According to DFT-r2SCAN, LiAg3F4 (Pmn2_1) has a cell volume per atom of 14.9 Å³/atom.

According to DFT-r2SCAN, LiBi3O4Cl2 (Amm2) has a cell volume per atom of 18.1 Å³/atom.

At the DFT-r2SCAN level, Y3Ga8 (C2/m) shows a cell volume per atom of 19.9 Å³/atom.

According to r²SCAN+rVV10, C3H4N2OS (P21/c) has a cell volume per atom of 10.1 Å³/atom. Experiment gives it a volume of 10.45 Å³/atom (128 K, diffraction).

According to DFT-r2SCAN, BaTiS3 (barium titanium trisulfide) (Cmc2_1) has a cell volume per atom of 23.4 Å³/atom. In the lab, BaTiS3 (P63/mmc) shows a volume of 22.92 Å³/atom (diffraction).

According to DFT-r2SCAN, Ti5Nb5Ge6 (Amm2) has a cell volume per atom of 16.3 Å³/atom.

At the DFT-r2SCAN level, Ti3ON3 (I-43m) shows a cell volume per atom of 10.7 Å³/atom.

At the DFT-r2SCAN level, SrScPO (Pmc2_1) shows a cell volume per atom of 23.8 Å³/atom.

According to r²SCAN+rVV10, MgUCl6 (C2/m) has a cell volume per atom of 26.5 Å³/atom.

At the DFT-r2SCAN level, Zr2IrCu (P2_1/m) shows a cell volume per atom of 18.0 Å³/atom.

According to r²SCAN+rVV10, NdHoH2Cl4 (P-6m2) has a cell volume per atom of 20.2 Å³/atom.

According to DFT-r2SCAN, Ag3Br2F (Cmc2_1) has a cell volume per atom of 21.6 Å³/atom.